{"compound": "CsBi4Te6", "space_group": "C2/m", "system": "on the r2SCAN+rVV10 structure", "method": "r2SCAN0", "computed minimum direct band gap [eV]": 1.39, "experimental value": "band gap 0.1 eV (powder, 295 K, infrared diffuse reflectance)"}
{"compound": "chalcopyrite AgInS2", "space_group": "I-42d", "system": "on the r2SCAN structure", "method": "DD-r2SCANH with spin-orbit coupling", "computed minimum direct band gap [eV]": 1.73, "experimental value": "band gap 1.9 eV (chalcopyrite)"}
{"compound": "stibnite-type Bi2S3", "method": "RPBE", "remark": "it relaxed far from the starting structure", "computed minimum direct band gap [eV]": 1.54, "experimental value": "Bi2S3 (Pnma): smallest direct gap 1.7 eV (electrodeposited film)"}
{"compound": "BiErO9W2", "space_group": "No. 62", "method": "HSE06", "remark": "4f levels left out", "computed minimum direct band gap [eV]": 4.41}
{"compound": "Cs2I6Sn double perovskite", "system": "on the r2SCAN+rVV10 structure", "method": "HLE17", "computed minimum direct band gap [eV]": 0.38}
{"compound": "sulvanite-type Cu3NbS4", "method": "SCAN", "computed minimum direct band gap [eV]": 2.28}
{"compound": "AgK2S4V", "space_group": "No. 70", "method": "PBE+D3", "computed minimum direct band gap [eV]": 1.39}
{"compound": "spinel Cr2HgS4", "method": "r2SCANh", "computed minimum direct band gap [eV]": 1.13, "experimental value": "optical gap 1.4 eV (spinel, 298 K)"}